DFT results

Formula	Symmetry	Case	lab value	Method	Remark	Result
ZrSSe	P3m1	sheet, 2 layers	-	rev-vdW-DF2	doubtful	electron affinity 5.39 eV
wurtzite cadmium(II) telluride	-	(11-20) slab, film thickness 7.0 Å	CdTe (P63mc): band gap = 1.47 eV (film, UV-Vis absorption)	HSE06@PBE	-	theoretical band gap 2.41 eV
hexagonal molybdenum monophosphide	-	(11-20) slab, film thickness 6.5 Å	-	MACE-MPA-0 (machine-learned potential)	-	surface energy 2.29 J/m2
monoclinic Al6N5P	Cm	neutral Al vacancy (site 2 of 6), 36 atoms per supercell, pure elements as reference	-	GGA-PBEsol	doubtful: it includes the strain energy of another functional's geometry	formation energy 1.61 eV
BaSb2O6	P-31m	-	volume = 15.59 Å³/atom (294 K, diffraction)	revPBE	-	volume 16.8 Å³/atom
tetragonal HfZr2N3	I4/mmm	(001) slab, film thickness 13.7 Å	-	GGA-PBE	-	density of states within about 0.2 eV of the Fermi level 0.335 states/eV per atom
monoclinic ordered Hf0.5Ti0.5C	C2/m	-	-	GGA-PBE	doubtful: it includes the strain energy of another functional's geometry	formation energy -0.89 eV/atom
ZrCoH3	Cmcm	(100) surface, 7.1 Å film	-	GGA-PBE	-	magnetic moment 0.16 μB/atom
In2GaPAs2	P3m1	-	-	GGA-PBE	-	theoretical band gap 0.00 eV
thortveitite-type cadmium diarsenate	-	(110) slab, film thickness 5.5 Å	-	PBE+D3	doubtful: it includes the strain energy of another functional's geometry	surface energy 0.64 J/m2
AlCu	-	slab cut parallel to the (10-10) plane, approximately 7 Å thick, {211} in cubic notation	-	revPBE	-	density of states within about 0.2 eV of the Fermi level 0.284 states/eV per atom
trigonal palladium ditelluride	P-3m1	(10-10) slab, film thickness 17.5 Å	-	DFT-LDA	doubtful: it includes the strain energy of another functional's geometry	surface energy 0.82 J/m2
trigonal CaMg2Bi2	P-3m1	neutral interstitial H, 30-atom simulation cell	-	GGA-PBEsol	-	largest shift of a host atom 0.325 Å
monoclinic Ga3Al3N4P2	Cm	-	-	GGA-PBEsol	-	formation energy -0.66 eV/atom
monoclinic Y2TaNbO8	P2	neutral O vacancy (site 4 of 4), 24-atom simulation cell	-	PBE0	-	theoretical widest gap near the Fermi level 3.236 eV; theoretical gap between filled and empty levels 2.569 eV
zincblende mercury(II) telluride	-	-	volume = 33.85 Å³/atom (diffraction)	MACE-MPA-0 (machine-learned potential)	-	volume 37.1 Å³/atom
monoclinic RuNiGe2	P2_1	(100) slab, film thickness 9.5 Å	-	PBE+rVV10L	doubtful: it includes the strain energy of another functional's geometry	surface energy 1.72 J/m2
hexagonal gallium monosulfide	-	nanosheet, 3L	GaS (P63/mmc): ionisation energy = 6.5 eV	DFT-LDA	-	ionization potential 5.95 eV
In5Sn	C2/m	-	-	GGA-PBEsol	-	shortest distance between two atoms 3.240 Å
hexagonal BaSn3	P6_3/mmc	neutral Ba vacancy, 24-atom simulation cell	-	GGA-PBEsol	-	mean outward shift of the defect site's first shell of neighbours -0.114 Å; largest shift of a host atom 0.132 Å
α-elemental iron	-	(111) slab, film thickness 5.6 Å	-	GGA-PBEsol	-	magnetic moment 2.37 μB/atom
ScBAs2	Cm	Sn substituting for Sc (12-fold site), 1 in 9	-	DFT-LDA	-	density of states within about 0.4 eV of the Fermi level 0.280 states/eV per atom
GaAl3PAs3	R3m	(11-20) surface, 8.0 Å film	-	GGA-PBE	-	mean distance to the nearest neighbour 2.420 Å; distance between the film's outermost nuclei 6.610 Å; shortest distance between two atoms 2.342 Å
tetragonal NaSnBi2	P4/mmm	-	-	GGA-PBEsol	-	theoretical band gap 0.00 eV
rhombohedral zinc silicon nitride	R-3m	-	-	MACE-MPA-0 (machine-learned potential)	-	elastic constant C11 422.2 GPa; elastic constant C12 116.6 GPa; elastic constant C13 46.56 GPa; elastic constant C33 324.6 GPa; elastic constant C44 -13.49 GPa
tetragonal Ba3ZrSn2O9	P4/mmm	-	-	GGA-PBEsol	-	lattice constant a 4.153 Å; lattice constant c 12.38 Å
monoclinic CSi4	C2/m	Si-site P (site 1 of 4), with 12.5% phosphorus	-	GGA-PBE	-	density of states within about 0.4 eV of the Fermi level 0.302 states/eV per atom
hexagonal RbLiO	P6_3/mmc	(11-20) slab, film thickness 3.4 Å	-	HSE06@PBE	-	ionization potential 2.87 eV
orthorhombic Mg2ZnO3	Immm	-	-	SevenNet-l3i5 (machine-learned potential)	-	volume 9.8 Å³/atom
Zr2N2S	C2/m	As substituting for S, under +2.4% of biaxial strain in the (11-20) plane, 1 in 7	-	GGA-PBEsol	-	substitution energy 2.76 eV
orthorhombic ordered Si1.5Ge0.5C	C222_1	(110) slab, film thickness 9.1 Å	-	GGA-PBE	-	surface energy 1.18 J/m2
Heusler LiPd2Ge	-	(110) slab, film thickness 8.5 Å	-	WC	doubtful: it includes the strain energy of another functional's geometry	surface energy 0.99 J/m2